CH4N8O4 (Pc): theory against experiment

Volume
- calculated, r²SCAN+rVV10: 9.69 Å³/atom
- experiment: 10.11 Å³/atom (200 K, diffraction)